{"formula": "AuAlS3", "sg": "Cc", "xc": "PET-MAD-S 1.6 (machine-learned potential)", "formation energy [eV per atom]": -0.53}
{"formula": "GaAlNSb", "sg": "R3m", "xc": "vdW-DF-cx", "remark": "doubtful: it includes the strain energy of another functional's geometry", "formation energy [eV per atom]": -0.22}
{"formula": "KGaSiO4", "sg": "P63", "xc": "DFT (r2SCAN)", "formation energy [eV per atom]": -2.58}
{"formula": "Pt3S4Se2", "sg": "P-3m1", "xc": "DFT-PBE", "remark": "doubtful: it includes the strain energy of another functional's geometry", "formation energy [eV per atom]": -0.34}
{"formula": "Ga3AlN4", "sg": "Pm", "case": "Pm order with 38% unlike pairs", "xc": "PBE+D3(BJ)", "formation energy [eV per atom]": -0.82}
{"formula": "CdSnZn2O4", "sg": "C2/m", "xc": "DFT (LDA)", "remark": "doubtful: it includes the strain energy of another functional's geometry", "formation energy [eV per atom]": -1.34}
{"formula": "Ti4SiAl3", "sg": "Cmmm", "xc": "PET-OMAD-S (machine-learned potential)", "formation energy [eV per atom]": -0.48}
{"formula": "NaCl-type SnSe", "xc": "DFT-PBEsol", "formation energy [eV per atom]": -0.45, "expt.": "SnSe (Pnma): formation enthalpy = -86.4 kJ/mol, or -0.448 eV/atom"}
{"formula": "Sr2NiCoO6", "sg": "P4/mmm", "xc": "DFT-PBEsol", "formation energy [eV per atom]": -1.73}
{"formula": "ScInN2", "sg": "C2/m", "xc": "vdW-DF", "remark": "doubtful: it includes the strain energy of another functional's geometry", "formation energy [eV per atom]": -0.93}
{"formula": "NbTaSTe3", "sg": "P3m1", "xc": "vdW-DF-cx", "formation energy [eV per atom]": -0.57}
{"formula": "Mg2MoAs2F", "sg": "P-6m2", "xc": "DFT-PBEsol", "formation energy [eV per atom]": -0.89}
{"formula": "Zr5CoAl3", "sg": "P63/mcm", "xc": "DFT-PBE", "formation energy [eV per atom]": -0.35}
{"formula": "SnSiO4", "sg": "Cmmm", "xc": "DFT (r2SCAN)", "formation energy [eV per atom]": -2.27}
{"formula": "YTaO4", "sg": "P-4m2", "xc": "DFT (r2SCAN)", "formation energy [eV per atom]": -3.36, "expt.": "YTaO4 (M' monoclinic, P2/c): formation enthalpy = -2067 kJ/mol (powder, 298 K, oxide melt solution calorimetry with literature oxide enthalpies)"}
{"formula": "Cd3ZnS4", "sg": "Cmmm", "xc": "PBEsol+D3(BJ)", "remark": "doubtful: it includes the strain energy of another functional's geometry", "formation energy [eV per atom]": -0.63}
{"formula": "LaInSeTe", "sg": "R3m", "xc": "DFT (LDA)", "remark": "doubtful: it includes the strain energy of another functional's geometry", "formation energy [eV per atom]": -1.13}
{"formula": "BaSrTi2O6", "sg": "Imm2", "xc": "DFT-PBEsol", "remark": "doubtful: it includes the strain energy of another functional's geometry", "formation energy [eV per atom]": -3.19}
{"formula": "GeSi4C4Sn", "sg": "P3m1", "xc": "DFT-PBE", "formation energy [eV per atom]": 0.31}
{"formula": "HfGe3O8", "sg": "I4/mmm", "xc": "DFT-PBE", "formation energy [eV per atom]": -1.47}
{"formula": "Ba2CuCl4I2", "sg": "I4/mmm", "xc": "DFT-PBEsol", "formation energy [eV per atom]": -1.67}
{"formula": "Si3C", "sg": "Pmn21", "xc": "DFT-PBE", "remark": "doubtful: it includes the strain energy of another functional's geometry", "formation energy [eV per atom]": 0.14}
{"formula": "Hf2NiCu", "sg": "Amm2", "xc": "PET-OMat-S (machine-learned potential)", "formation energy [eV per atom]": -0.31}
{"formula": "Nb4Te3", "sg": "R-3m", "xc": "DFT-PBEsol", "formation energy [eV per atom]": 0.06}
{"formula": "La2GaInO6", "sg": "P4/mmm", "xc": "DFT-PBE", "formation energy [eV per atom]": -2.50}
{"formula": "Sn3Si3P8", "sg": "P-6", "xc": "DFT (LDA)", "remark": "doubtful: it includes the strain energy of another functional's geometry", "formation energy [eV per atom]": 0.20}
{"formula": "ReMoO6", "sg": "P4/mmm", "xc": "DFT-PBE", "remark": "doubtful: it includes the strain energy of another functional's geometry", "formation energy [eV per atom]": -1.76}
{"formula": "TiNb2N3", "sg": "P-3m1", "xc": "DFT-PBE", "formation energy [eV per atom]": -1.24}
{"formula": "Pd2Ni2GeSi3", "sg": "Pm", "xc": "DFT-PBE", "remark": "doubtful: it includes the strain energy of another functional's geometry", "formation energy [eV per atom]": -0.44}
{"formula": "TaNbS5", "sg": "Pm", "xc": "DFT-PBE", "formation energy [eV per atom]": -0.61}
{"formula": "Hf2N2O", "sg": "C2/c", "xc": "DFT-PBEsol", "formation energy [eV per atom]": -2.33}
{"formula": "Au4NBr", "sg": "I-4m2", "xc": "PET-MAD-S 1.6 (machine-learned potential)", "formation energy [eV per atom]": 0.54}